Task: estimate the r²SCAN+rVV10 result for CuBrCl (Cm).
Answer: cell volume per atom 23.2 Å³ per atom

Q: What does DFT (r2SCAN) give for ScHSe (P-6m2)?
A: The cell volume per atom is 13.9 Å³ per atom.

Q: What does r²SCAN+U give for AgMn(PO4)2 (C2/m)?
A: The cell volume per atom is 11.5 Å³ per atom.

Task: estimate the DFT (r2SCAN) result for CoNiAl2 (P4/mmm) (without spin polarization).
Answer: cell volume per atom 11.5 Å³ per atom

Q: What does DFT (r2SCAN) give for Mg2HfNi3 (P-3m1)?
A: The cell volume per atom is 14.4 Å³ per atom.

Task: estimate the r²SCAN+U result for Ag3Ni2F7 (C2/m).
Answer: cell volume per atom 13.1 Å³ per atom

Task: estimate the DFT (r2SCAN) result for LaGaGe (I41md).
Answer: cell volume per atom 23.4 Å³ per atom

As measured, PbIF (P4/nmm) has a volume of 26.33 Å³/atom (293 K, diffraction).
Task: estimate the DFT (r2SCAN) result for PbIF (P4/nmm).
Answer: cell volume per atom 27.7 Å³ per atom

Q: What does DFT (r2SCAN) give for Li2AgF4 (I4/mmm)?
A: The cell volume per atom is 11.7 Å³ per atom.

Task: estimate the DFT (r2SCAN) result for AlSnF6 (R-3).
Answer: cell volume per atom 13.0 Å³ per atom

In the lab, KNiCl3 (P63cm) shows a volume of 23.80 Å³/atom (diffraction).
Q: What does r²SCAN+rVV10 give for KNiCl3 (Imma)?
A: The cell volume per atom is 21.6 Å³ per atom.

Q: What does DFT (r2SCAN) give for Cu2B3S4 (C2/m)?
A: The cell volume per atom is 13.5 Å³ per atom.